First-principles data

L12 TiAl3 [#221]
functional: r²SCAN
volume: 15.5 Å³ per atom

tetragonal Zr2PdH2 [#139]
functional: r²SCAN
volume: 12.9 Å³ per atom

antiperovskite Sc3InN [Pm-3m]
functional: r²SCAN
volume: 17.7 Å³ per atom
measured: volume = 17.60 Å³/atom (diffraction)

tetragonal SrZnIn3 [#107]
functional: r²SCAN
volume: 25.9 Å³ per atom

rhombohedral NiHg [#166]
functional: r²SCAN
volume: 15.9 Å³ per atom
measured: NiHg (P4/mmm): volume = 13.98 Å³/atom (diffraction)

rhombohedral CsTlO2 [#166]
functional: r²SCAN
volume: 18.3 Å³ per atom

tetragonal ZrGeO4 [#88]
functional: r²SCAN
volume: 10.5 Å³ per atom
measured: volume = 10.41 Å³/atom (diffraction)

MgZrF6 [Fm-3m]
functional: PBEsol
volume: 15.9 Å³ per atom

cubic YbNiH3 [#221]
functional: r²SCAN
volume: 8.5 Å³ per atom

tetragonal TiIn [#123]
functional: PBE
volume: 19.3 Å³ per atom

Cs3GaF6 [Fm-3m]
functional: r²SCAN
volume: 20.7 Å³ per atom
measured: volume = 21.08 Å³/atom (diffraction)

rhombohedral KTlSe2 [#166]
functional: r²SCAN
volume: 29.0 Å³ per atom

hexagonal La3In [#194]
functional: PBE
volume: 32.9 Å³ per atom
measured: La3In (Pm-3m): volume = 32.88 Å³/atom (diffraction)

cubic Cs2LiScI6 [#225]
functional: r²SCAN+rVV10
volume: 39.5 Å³ per atom

trigonal Cs2GeF6 [#164]
functional: r²SCAN
volume: 18.1 Å³ per atom
measured: Cs2GeF6 (Fm-3m): volume = 20.18 Å³/atom (diffraction)

tetragonal LiBeAs [#129]
functional: r²SCAN
volume: 14.5 Å³ per atom
measured: volume = 14.57 Å³/atom (diffraction)